Computed values

Ba₃SrO₄ (barium strontium oxide) (space group Cmmm); HSE06 hybrid DFT; atomic volume 20.1 Å³ per atom
Cd₃Hg₃S₄Se₂ (space group P1); HSE06 hybrid DFT; atomic volume 26.9 Å³ per atom
PdAu₂Sn₆ intermetallic (space group C2/m); r2SCAN meta-GGA; atomic volume 26.1 Å³ per atom
Li₃AcP₂ (lithium actinium phosphide) (space group P-3m1); r2SCAN meta-GGA; atomic volume 19.1 Å³ per atom
Be₃HgS₄ (beryllium mercury sulfide) (space group P-43m); DFT (PBEsol); atomic volume 16.6 Å³ per atom
Sc3AuO6 (space group P-1); HSE06 hybrid DFT; atomic volume 11.4 Å³ per atom
CoPt₃Ni₂Cu₂Al₈ (space group I4mm); MACE-MPA-0 (machine-learned potential); atomic volume 13.3 Å³ per atom
K₃TiCl₆ (potassium titanium chloride) (space group R-3); DFT (PBEsol); atomic volume 28.7 Å³ per atom
AgCu₉ intermetallic (space group P4/mmm); EAM (force field); atomic volume 12.4 Å³ per atom
InSeF (space group C2/m); rev-vdW-DF2; atomic volume 21.8 Å³ per atom
Zr₆Ru₂PtSi₆ (zirconium ruthenium platinum silicide) (space group Immm); r2SCAN meta-GGA; atomic volume 16.8 Å³ per atom
In₂GaP₂As (space group P-3m1); PET-OMat-S (machine-learned potential); atomic volume 20.6 Å³ per atom
Nb6Mo6Pb2SiGe (space group R3); HSE06 hybrid DFT; atomic volume 16.7 Å³ per atom
CuCdAlTe₃ (copper cadmium aluminum telluride) (space group Cm); r2SCAN+D3(BJ)-ATM; atomic volume 29.4 Å³ per atom
Ba2SrGa (space group P4/mmm); DFT (PBEsol); atomic volume 43.3 Å³ per atom
Fe4Sb4SeS3 (space group P1); DFT (PBEsol); atomic volume 16.4 Å³ per atom
Ta₂NbW₅ intermetallic (space group I4/mmm); DFT (PBEsol); atomic volume 16.3 Å³ per atom
TaNb2WO8 (space group Imm2); r2SCAN+D3(BJ); atomic volume 12.0 Å³ per atom
Cd₂Hg₂ZnSe₄S (space group Cm); MACE-MPA-0 (machine-learned potential); atomic volume 28.2 Å³ per atom
SrYAuSe3 (space group P21/m); HSE06 hybrid DFT; atomic volume 26.1 Å³ per atom
InGa₂Al₂P₅ (indium gallium aluminum phosphide) (space group Cm); MACE-MPA-0 (machine-learned potential); atomic volume 21.9 Å³ per atom
Cu2SnSSe2 (space group Cmc21); DFT (PBEsol); atomic volume 21.7 Å³ per atom
GeScGaTe₄ (space group I-4); vdW-DF-cx; atomic volume 34.4 Å³ per atom
Ti₅W intermetallic (space group Cmmm); HISS; atomic volume 16.9 Å³ per atom
CoNi₅Ga₂ intermetallic (space group I4/mmm); DFT (PBEsol); atomic volume 11.0 Å³ per atom
Ca2PbBr6 (space group C2/m); HSE06+D3; atomic volume 35.0 Å³ per atom
Au₈CuIn₂ intermetallic (space group Immm); PET-MAD-S 1.6 (machine-learned potential); atomic volume 18.6 Å³ per atom
CaLaPtSi (calcium lanthanum platinum silicide) (space group Pm); r2SCAN meta-GGA; atomic volume 25.1 Å³ per atom
Ti₂Ag₅ intermetallic (space group I4/mmm); SevenNet-0 (machine-learned potential); atomic volume 17.8 Å³ per atom
L21 MnCo₂Al; DFT (PBEsol); atomic volume 11.1 Å³ per atom
TaNb3Sn8 (space group P422); r2SCAN meta-GGA; atomic volume 22.4 Å³ per atom
AgAl intermetallic (space group P4/mmm); EAM (force field); atomic volume 16.7 Å³ per atom; vs experiment: AgAl (R-3m): volume = 17.18 Å³/atom (diffraction)